Cs4GaNbCl12 (space group #166) / DFT (PBEsol) / calculated lowest direct bandgap: 0.730 eV
ferroelectric LiNbO3, -0.5% biaxial strain in the (10-10) plane / DFT-LDA / calculated lowest direct bandgap: 3.355 eV [experimental value: unstrained LiNbO3 (R3c): smallest direct gap = 4.12 eV (optical absorption)]
InGaSe2 (space group #187) / HSEsol / calculated lowest direct bandgap: 1.057 eV
cubic perovskite RbPbCl3 (space group Pm-3m), at 2 GPa / DFT (PBE) / calculated lowest direct bandgap: 1.869 eV
BiAlO3 (space group #161), on the lattice of BiRuO3 / DFT (PBEsol) / calculated lowest direct bandgap: 2.731 eV
Ba2PSbO6 (space group #225) / DFT (PBEsol) / calculated lowest direct bandgap: 2.790 eV
MgZn2S2Se (space group #156), +3% biaxial strain in the (0001) plane, other dimensions held / HSE06@PBE / calculated lowest direct bandgap: 2.412 eV
MgZnHfSiO6 (space group #146) / GW (G₀W₀@PBE) / calculated lowest direct bandgap: 5.908 eV
AuSbV2O7 (space group #5), +3% biaxial strain in the (001) plane / HSE06 hybrid DFT / calculated lowest direct bandgap: 3.048 eV
YScNb2O8 (space group #1) / GLLB-SC / calculated lowest direct bandgap: 5.198 eV
Pb2ZrTiO6 (space group #99), +2.4% biaxial strain in the (001) plane, other dimensions held / GLLB-SC / calculated lowest direct bandgap: 3.635 eV
HfNCl (space group #166), +1.5% biaxial strain in the (0001) plane / DFT-LDA / calculated lowest direct bandgap: 2.334 eV [experimental value: unstrained HfNCl (R-3m): smallest direct gap = 4.0 eV (powder, optical spectroscopy)]
NaAg3I4 (space group P-43m), +0.75% biaxial strain in the (001) plane / HSE06@PBE / calculated lowest direct bandgap: 2.871 eV
BaSrTi2O6 (space group #99), +1% biaxial strain in the (110) plane / DFT-LDA / calculated lowest direct bandgap: 2.138 eV [experimental value: BaSrTi2O6 (alloy, Pm-3m): smallest direct gap = 3.96 eV (film, optical transmittance)]
beta-Ge3N4 (space group P63/m), -1.5% uniaxial strain along [0001] / DFT (PBEsol) (remark: doubtful) / calculated lowest direct bandgap: 2.001 eV
MgZnO2 (space group #156), +3% biaxial strain in the (0001) plane, other dimensions held / PBE0@PBE / calculated lowest direct bandgap: 4.005 eV [experimental value: MgZnO2 (alloy, P63mc): band gap = 4.5 eV (film)]